Computed values

* Nb1 Sb1 Te4 in P-6m2: LDA theoretical band-gap energy 0.00 eV
* SiGeO4 in P-421m: r2SCAN theoretical band-gap energy 3.36 eV
* CrB-type molybdenum monoboride: PBEsol cell volume per atom 10.2 Å³/atom [measured: MoB (I41/amd): volume = 10.23 Å³/atom (diffraction)]
* M'-YTaO4 in P2/c, +1% biaxial strain in the (010) plane: LDA harmonic mean of the directional hole effective masses 1.931 m0